Mn5Si2P [I4/mcm] was studied in r2SCAN meta-GGA, where its largest atomic moment equals 3.09 μB, its magnetisation equals 0.00 T, its size of the spin polarisation at Fermi level equals 0.0 % and its lead of parallel spins over the best other order equals -24 meV per magnetic atom. Within r2SCAN+rVV10, CrPSe3 [C2/m, monoclinic] is found to have a largest atomic moment of 3.10 μB, a magnetisation of 0.34 T, a size of the spin polarisation at Fermi level of 39 % and a lead of parallel spins over the best other order of 6 meV per magnetic atom. Li2MnBr4 [I41/amd, tetragonal] was studied in r2SCAN+U+rVV10, where its largest atomic moment equals 4.54 μB, its magnetisation equals 0.00 T and its lead of parallel spins over the best other order equals -7 meV per magnetic atom. Within r2SCAN+U, Ag3CoF6 [C2/m] is found to have a largest atomic moment of 3.11 μB. W6Co7 [R-3m, rhombohedral] was studied in r2SCAN meta-GGA, where its largest atomic moment equals 1.87 μB, its magnetisation equals 0.41 T, its size of the spin polarisation at Fermi level equals 10 % and its lead of parallel spins over the best other order equals -7 meV per magnetic atom. FeHfF6 [Immm, orthorhombic] was studied in r2SCAN+U, where its largest atomic moment equals 3.51 μB, its magnetisation equals 0.00 T and its lead of parallel spins over the best other order equals -1 meV per magnetic atom. TcO(SO4)·H2O [P-1, triclinic] was studied in r2SCAN meta-GGA, where its largest atomic moment equals 1.47 μB and its lead of parallel spins over the best other order equals -176.8 meV per magnetic atom. Mn4AsCl5 [P2/m] was studied in r2SCAN+U+rVV10, where its largest atomic moment equals 4.39 μB, its magnetisation equals 0.00 T and its lead of parallel spins over the best other order equals -62 meV per magnetic atom. Within r2SCAN meta-GGA, RbMn2AsO [I4mm] is found to have a largest atomic moment of 3.68 μB, a magnetisation of 0.00 T and a lead of parallel spins over the best other order of -468.1 meV per magnetic atom. NiS2O7 [P21, monoclinic] was studied in GGA-PBE, where its largest atomic moment equals 1.62 μB, its magnetisation equals 0.00 T and its lead of parallel spins over the best other order equals -15 meV per magnetic atom. Within GGA-PBE, MnHfTaO6 [Fdd2, orthorhombic] is found to have a largest atomic moment of 3.21 μB, a magnetisation of 0.00 T and a lead of parallel spins over the best other order of -5 meV per magnetic atom. La2MgFeO6 [C2/m, monoclinic] was studied in r2SCAN+U, where its largest atomic moment equals 3.31 μB, its magnetisation equals 0.00 T and its lead of parallel spins over the best other order equals -4 meV per magnetic atom. β-sodium manganese(III) oxide was studied in r2SCAN+rVV10, where its largest atomic moment equals 3.21 μB, its magnetisation equals 0.00 T and its lead of parallel spins over the best other order equals -71 meV per magnetic atom. Measurements on NaMnO2 (C2/m) find an ordered moment of 2.92 μB (for Mn, neutron powder diffraction). Within r2SCAN meta-GGA, Cr4ZnSb4Te [R3m, rhombohedral] (remark: the magnetic order is undecided) is found to have a largest atomic moment of 3.39 μB and a size of the spin polarisation at Fermi level of 70 %. Within GGA-PBE, LiMn3Pd2Sb3 [I-4m2, tetragonal] is found to have a largest atomic moment of 4.03 μB, a magnetisation of 0.84 T, a size of the spin polarisation at Fermi level of 44 % and a lead of parallel spins over the best other order of 32 meV per magnetic atom. BaErFe4O7 [C2, monoclinic] was studied in r2SCAN+U (remark: 4f moments left out), where its largest atomic moment equals 3.54 μB, its magnetisation equals 0.00 T and its lead of parallel spins over the best other order equals -46 meV per magnetic atom. Within r2SCAN+rVV10, dirhenium decachloride [I4/m, tetragonal] is found to have a largest atomic moment of 1.07 μB, a magnetisation of 0.00 T and a lead of parallel spins over the best other order of -17 meV per magnetic atom. Within r2SCAN meta-GGA, GdLuO3 [R-3, rhombohedral] is found to have a largest atomic moment of 6.84 μB, a magnetisation of 0.00 T and a lead of parallel spins over the best other order of -3 meV per magnetic atom. Within r2SCAN+rVV10, Gd(OH)3·H2O [P21] is found to have a largest atomic moment of 6.90 μB, a magnetisation of 0.00 T and a lead of parallel spins over the best other order of -0.8 meV per magnetic atom. Within r2SCAN meta-GGA, ZrZnAl [Imma, orthorhombic] (remark: the magnetic order is undecided) is found to have a largest atomic moment of 0.37 μB, a magnetisation of 0.00 T, a size of the spin polarisation at Fermi level of 0.0 % and a lead of parallel spins over the best other order of -4 meV per magnetic atom. Within r2SCAN+U, Rb4NiPd3F12 [R-3m, rhombohedral] is found to have a largest atomic moment of 1.70 μB and a magnetisation of 0.00 T. iron dichloride [Pnnm, orthorhombic] was studied in r2SCAN+U+rVV10, where its largest atomic moment equals 3.59 μB, its magnetisation equals 0.00 T and its lead of parallel spins over the best other order equals -33 meV per magnetic atom. In the lab, FeCl2 (hexagonal, R-3m) shows an ordered moment of 4.4 μB (for Fe, neutron diffraction). In the lab, FeCl2 (phase not stated) shows a saturation magnetisation of 0.758 T (single crystal, along c, 1.3 K, field-induced saturation of a metamagnet). GdSbF6 [R3] was studied in r2SCAN+rVV10, where its largest atomic moment equals 6.87 μB, its magnetisation equals 0.78 T and its lead of parallel spins over the best other order equals 0.0 meV per magnetic atom. Within r2SCAN meta-GGA, Eu2MgF6 [I4/mmm, tetragonal] (remark: the magnetic order is undecided) is found to have a largest atomic moment of 6.77 μB, a magnetisation of 1.37 T and a lead of parallel spins over the best other order of 0.0 meV per magnetic atom.